Computed values

When CoPS3 in C2/m is calculated with PBE0, the calculated band gap Eg is 3.6 eV.
We ran HSE on Ba₂HgS₅ in Pnma and found that its calculated band gap Eg is 2.7 eV.
We ran G₀W₀@r²SCAN on Ta3N5 in Cmcm (on the r2SCAN structure) and found that its calculated band gap Eg is 2.3 eV.
When tetragonal magnesium difluoride is calculated with BLYP, the calculated band gap Eg is 6.9 eV. Measurements on it find a band gap of 12.4 eV (reflectance).
We ran mTASK on lanthanum oxytelluride (La₂O₂Te) in I4/mmm (on the r2SCAN structure) and found that its calculated band gap Eg is 3.4 eV.
When RuIn3 in P42/mnm is calculated with revPBE+D3, the calculated band gap Eg is 0.2 eV.
We ran PBE0 on SrHI3O9 in P21/c (on the r2SCAN structure) and found that its calculated band gap Eg is 5.3 eV.
When B1 sodium bromide (on the r2SCAN+rVV10 structure) is calculated with QSGW with the vertex, the calculated band gap Eg is 7.4 eV. Experimentally, it has a band gap of 7.1 eV.
When AgTe₂Tl in I4̄m2 is calculated with HSEsol, the calculated band gap Eg is 0.0 eV. In the lab, AgTe2Tl (phase not stated) shows a band gap of 0.6 eV.
We ran r²SCANh on stolzite (lead tungsten oxide) (on the r2SCAN structure) and found that its calculated band gap Eg is 4.3 eV. Measurements on PbWO4 (I41/a) find an optical gap of 4.3 eV (exciton peak from polarized reflectivity).
We ran LC-ωPBE on CsCl-type thallium monobromide (on the r2SCAN+rVV10 structure) and found that its calculated band gap Eg is 6.7 eV. As measured, TlBr (Pm-3m) has a band gap of 2.68 eV (CsCl type, indirect).
We ran PBE0 on monoclinic magnesium wolframate (on the r2SCAN structure) and found that its calculated band gap Eg is 5.6 eV. As measured, it has a band gap of 4.06 eV (wolframite, monoclinic).
We ran HSEsol on AgSe₂Tl in P3̄1m and found that its calculated band gap Eg is 0.0 eV. Experimentally, AgSe2Tl (phase not stated) has a band gap of 0.7 eV.
We ran revPBE on VOCl in Pmmn (remark: it relaxed far from the starting structure) and found that its calculated band gap Eg is 0.0 eV. Measurements on it find a band gap of 2.0 eV (orthorhombic layered oxyhalide (FeOCl type), optical absorption).
We ran BLYP on MgCr2O4 in Fd-3m and found that its calculated band gap Eg is 1.8 eV. Experiment gives MgCr2O4 (Fd-3m) an optical gap of 1.95 eV (nanostructure, diffuse reflectance).
When silicon hexaboride (SiB₆) in Pm3̄m is calculated with AM05, the calculated band gap Eg is 0.1 eV. When SiB6 (Pnnm) is measured, the band gap is 0.5 eV (approximate).
When InKSe₂ in C2/c is calculated with B3LYP, the calculated band gap Eg is 2.6 eV. When InKSe2 (C2/c) is measured, the band gap is 2.71 eV (film, UV/visible spectroscopy).
We ran B3LYP on magnesium tetraboride (MgB₄) in Pnma and found that its calculated band gap Eg is 1.1 eV.
We ran LDA on thortveitite-type Mn2P2O7 in C2/m and found that its calculated band gap Eg is 1.9 eV.
When tetragonal TlS in I4/mcm (on the r2SCAN+rVV10 structure) is calculated with DD-r²SCANH with spin-orbit coupling, the calculated band gap Eg is 1.2 eV. Experiment gives it a band gap of 0.9 eV.
When hexagonal phosphoric anhydride is calculated with MS2 (remark: it relaxed far from the starting structure), the calculated band gap Eg is 6.4 eV. Measurements on P4O10 (amorphous) find an optical gap of 8.6 eV (UV absorption edge).
When rock-salt BaTe in Fm-3m is calculated with optB88-vdW, the calculated band gap Eg is 1.6 eV.
We ran GGA-PBE on kamiokite (Fe₂Mo₃O₈) and found that its calculated band gap Eg is 0.0 eV. Experimentally, Fe2Mo3O8 (P63mc) has a band gap of 1.08 eV (300 K, ellipsometry).
When SrIn2O4 in Pnma (on the r2SCAN structure) is calculated with HISS, the calculated band gap Eg is 4.4 eV. In the lab, SrIn2O4 (Pnma) shows a band gap of 3.6 eV (tunnel structure).
When alpha-dysprosium sesquisulfide is calculated with PBE0 (remark: 4f levels left out), the calculated band gap Eg is 2.1 eV. In the lab, Dy2S3 (Pnma) shows a band gap of 1.77 eV (orthorhombic).
We ran LAK on bixbyite gadolinium sesquioxide and found that its calculated band gap Eg is 4.0 eV. As measured, Gd2O3 (Ia-3) has a band gap of 5.6 eV.
When diamond-cubic germanium (on the r2SCAN structure) is calculated with CAM-B3LYP, the calculated band gap Eg is 2.7 eV.
We ran LC-ωPBE on SbSBr in Pnma (on the r2SCAN+rVV10 structure) and found that its calculated band gap Eg is 6.8 eV. When it is measured, the band gap is 2.2 eV.
We ran CAM-B3LYP on Li4GeS4 in Pnma (on the r2SCAN structure) and found that its calculated band gap Eg is 6.4 eV. In the lab, Li4GeS4 (Pnma) shows a band gap of 4.13 eV (orthorhombic).
When BaLa₂O₅Zn in I4/mcm is calculated with r²SCANh, the calculated band gap Eg is 4.5 eV. When it is measured, the optical gap is 4.7 eV (roughly, from a Tauc plot for an indirect gap, at an unstated temperature, by diffuse reflectance, on a powder).
We ran r²SCAN with spin-orbit coupling on cesium vanadium trioxide (CsVO₃) in Pbcm (on the r2SCAN structure) and found that its calculated band gap Eg is 3.5 eV. In the lab, it shows an optical gap of 3.37 eV (powder, indirect transition, Tauc plot).
We ran G₀W₀@r²SCAN on In₂Li₂S₆Si in Cc (on the r2SCAN structure) and found that its calculated band gap Eg is 3.9 eV. In experiments on it, the band gap is 3.61 eV (powder).